Calculated properties

formula  symmetry  case  theory  remark  result  observed
HoSbTe3  R-3m  (0001) surface  r2SCAN+rVV10  -  surface energy 0.14 J m-2  -
BaBiO3  R3  -  HSE06  -  calculated minimum direct energy gap 2.84 eV  -
Cu2MnSnTe4  I-42m, tetragonal  (001) facet  r2SCAN  on (001), C next to Cu, H to Cu and Mn  EFS(CH4 dissociation, adjacent fragments, r²SCAN) 2.16 eV  -
Nb2PdTe6  P-31m, trigonal  -  r2SCAN+rVV10  -  volume per atom 27.8 Å³ per atom  -
HfMoMn  Imma, orthorhombic  -  r2SCAN  -  maximum local moment m_max 2.53 Bohr magnetons; saturation magnetization 0.00 T; abs((N_↑ − N_↓)/(N_↑ + N_↓)) at EF 0.00 %; energy gain of the FM state over the most stable alternative spin configuration -64 meV per magnetic atom  -
Cu2ZnSiS4  Pmn2_1, orthorhombic  -  TASK  -  calculated direct–fundamental bandgap difference (TASK) 0.00 eV  -
BeCdSn2P4  I-4  -  r2SCANh  -  calculated minimum direct energy gap 1.71 eV; calculated Eg^SOC 1.65 eV; volumetric mass density 4.47 g/cm³; ΔE vs. competing phases 29 meV atom⁻¹  -
MgB2C2  Pnnm  (010) surface  band alignment in G0W0 (on r2SCAN's bands)  -  IP (G0W0) 3.46 eV; electron affinity χ of the lowest-energy surface from G_0W_0 1.11 eV  -
orthorhombic perovskite YInO3  -  -  HSE06  -  calculated minimum direct energy gap 4.30 eV; calculated Eg^SOC 4.30 eV; volumetric mass density 6.49 g/cm³; ΔE vs. competing phases 57 meV atom⁻¹  YInO3 (P63cm): band gap = 3.8 eV (powder, diffuse reflectance edge)
ScNi2  Fd-3m  -  r2SCAN  -  shear elastic modulus 68 GPa; Young's modulus E 178 GPa  -
CdInSbTe  Pmm2, orthorhombic  -  the study of doping limits (r2SCAN, against HSE06's band edges)  -  p-type doping limit relative to the valence band maximum 0.09 eV  -
Zr2Ir  I4/mcm, tetragonal  -  r2SCAN  -  volumetric mass density 10.19 g/cm³; ΔE vs. competing phases 33 meV atom⁻¹; cohesive energy (E_coh) 6.90 eV/atom; N(EF) 0.97 per eV per atom  -
Na2Ag4In3  P-3m1, trigonal  (10-13) facet  r2SCAN  -  surface energy 0.50 J m-2  -
Ca2Pt4Al3  Cmce  -  r2SCAN  -  bulk modulus B0 125 GPa  -
GeSi7O16  P3_121, trigonal  -  HSE06  -  total magnetic moment per atom 0.00 μB/atom  -
LiSc7Hf40  P-62m, hexagonal  no spin  r2SCAN  -  volumetric mass density 11.52 g/cm³; cohesive energy (E_coh) 5.90 eV/atom; N(EF) 0.60 per eV per atom  -
Nb4AlC2  P63/mmc  -  r2SCAN  -  calculated VBM–CBM gap 0.00 eV  -
GaZr3Te3  P2_1/m, monoclinic  (001) facet  PBEsol  -  workfunction 4.60 eV  -
YZr4N6  Cmcm, orthorhombic  -  r2SCAN  -  volumetric mass density 6.36 g/cm³; ΔE vs. competing phases -22 meV atom⁻¹; cohesive energy (E_coh) 6.97 eV/atom; N(EF) 0.11 per eV per atom  -
stibioclaudetite (SbAsO3)  -  -  r2SCAN+rVV10  -  E_f -1.39 eV/atom  -
NaBa4B3N6  Im-3m, cubic  neutral N vacancy (V_N)  r2SCAN  -  M_tot(with vacancy) − M_tot(pristine) 1 Bohr magnetons  -
filled β-Mn-type Mo3Ni2N  -  (211) facet, no spin  r2SCAN  -  surface energy 2.90 J m-2  -
Ag7Ga5  C2/m, monoclinic  -  r2SCAN+rVV10  -  volume per atom 16.6 Å³ per atom  -
Y2InN  Cmcm, orthorhombic  -  r2SCAN  -  volume per atom 20.5 Å³ per atom  -